Task: estimate the CAM-B3LYP result for In₃PAsSb in C222.
Answer: calculated smallest direct gap 2.398 eV

Q: What does mBJ give for the aluminum oxide Al₂O₃ in Cmc2₁ (biaxially strained by +3% in the (001) plane)?
A: The calculated smallest direct gap is 6.229 eV.
In the lab, unstrained Al2O3 (R-3c) shows a band gap of 8.8 eV.

Task: estimate the r²SCAN result for BaCaPtO3 in C2/m (on the lattice of BaSrPtO3).
Answer: calculated smallest direct gap 1.388 eV

Task: estimate the DD-r²SCANH result for the yttrium scandium gallium nitride Y₂ScGaN₄ in Pmmm (with the lattice vectors of Y₂ScInN₄).
Answer: calculated smallest direct gap 1.397 eV

Task: estimate the HSE12s result for alpha-quartz GeO₂.
Answer: calculated smallest direct gap 5.962 eV
When it is measured, the band gap is 6.6 eV (hexagonal, quartz type).

Task: estimate the r²SCAN result for Al₂AsSb in P4̄m2 (biaxially strained by -1.2% in the (001) plane).
Answer: calculated smallest direct gap 1.058 eV

Q: What does rev-vdW-DF2 give for GeSiC₂ in P6̄m2 (at a pressure of 1.5 GPa)?
A: The calculated smallest direct gap is 1.504 eV.

Q: What does HSE06 give for ScSr₂SbO₆ in R3̄?
A: The calculated smallest direct gap is 5.826 eV, the hole mass (harmonic mean over directions) is 2.017 m_e, the elastic constant C11 is 143.3 GPa, the elastic constant C12 is 261.4 GPa, the elastic constant C13 is 90.26 GPa and the elastic constant C33 is 270.6 GPa.

Q: What does HSE06 give for RbCsTe in P4/nmm?
A: The calculated smallest direct gap is 2.341 eV.

Q: What does HSE06 give for BeAg2SnO4 in I-4 (on the lattice of BeAg2GeO4)?
A: The calculated smallest direct gap is 1.637 eV.

Q: What does PBEsol+D3(BJ) give for B₃PAsSb in P3m1 (uniaxially strained by +1.6% along [0001], zero transverse strain)?
A: The calculated smallest direct gap is 1.517 eV.

Q: What does DD-RSH-CAM give for the indium aluminum antimonide InAl₃Sb₄ in I4̄2m?
A: The calculated smallest direct gap is 1.481 eV.

Task: estimate the ωB97X result for the calcium aluminum telluride CaAl₂Te₄ in P4/nbm (biaxially strained by +1% in the (001) plane).
Answer: calculated smallest direct gap 6.159 eV

Task: estimate the DSH result for the silver titanium chloride Ag₂TiCl₆ in R3̄.
Answer: calculated smallest direct gap 4.095 eV

Q: What does HSE06 give for the strontium zinc oxide SrZn₂O₃ in Immm?
A: The calculated smallest direct gap is 3.564 eV.

Q: What does HSE06 give for KF in Fm-3m?
A: The calculated smallest direct gap is 8.083 eV.
As measured, it has a band gap of 10.7 eV (rocksalt).

Q: What does vdW-DF3-opt2 give for Sr2PbO4 in I4/mmm (on the lattice of Sr2GeO4)?
A: The calculated smallest direct gap is 3.308 eV.
Experimentally, unstrained Sr2PbO4 (orthorhombic Pbam) has a band gap of 1.75 eV (powder, 300 K, UV-Vis diffuse reflectance).

Task: estimate the HSE06 result for Al₃P₂As in P3m1 (biaxially strained by +0.75% in the (0001) plane).
Answer: calculated smallest direct gap 3.174 eV

Q: What does r²SCAN give for SnSc₂GeO₇ in Cm?
A: The calculated smallest direct gap is 4.376 eV.

Task: estimate the r²SCANh result for NaAsS₂ in R3̄m.
Answer: calculated smallest direct gap 2.413 eV
As measured, NaAsS2 (P21/c) has a band gap of 2.23 eV.

Q: What does HSE06 give for Ga₃PSb₂ in Imm2?
A: The calculated smallest direct gap is 0.944 eV.

Q: What does DSH give for the scandium gallium aluminum nitride ScGaAl₂N₄ in Pmm2 (biaxially strained by +4.5% in the (001) plane)?
A: The calculated smallest direct gap is 4.482 eV.

Task: estimate the r²SCAN0 result for Mg₂CdS₂Se in Imm2.
Answer: calculated smallest direct gap 3.981 eV

Q: What does r²SCAN give for the magnesium cadmium selenide MgCdSe₂ in I4̄2d?
A: The calculated smallest direct gap is 2.114 eV.

Q: What does r²SCAN+rVV10 give for ZnCd₂MgSO₃ in Pm (-0.8% uniaxial strain parallel to [010])?
A: The calculated smallest direct gap is 0.821 eV.

Task: estimate the PBEsol0 result for ZnAgCuSiSTe₃ in P1.
Answer: calculated smallest direct gap 1.708 eV

Task: estimate the HISS result for Hf2ZrTiS4Se4 in C2/m.
Answer: calculated smallest direct gap 1.255 eV

Task: estimate the TM result for Sr₃OSe₂ in P3̄m1.
Answer: calculated smallest direct gap 2.543 eV

Task: estimate the HSE06 result for Zn₂SiO₄ phase III (biaxially strained by +1% in the (010) plane).
Answer: calculated smallest direct gap 4.696 eV
In experiments on unstrained Zn2SiO4 (willemite, R-3), the band gap is 5.4 eV.

Q: What does GW (G₀W₀@r²SCAN) give for MgZn3S2Te2 in C2 (-1.6% uniaxial strain along [100])?
A: The calculated smallest direct gap is 2.946 eV.

Task: estimate the HSE06 result for Al₂In₃P₂As₃ in R3m.
Answer: calculated smallest direct gap 1.400 eV and hole mass (harmonic mean over directions) 0.194 m_e

Task: estimate the HISS result for Sn₂Pb₂SSe₃ in Pmm2.
Answer: calculated smallest direct gap 0.333 eV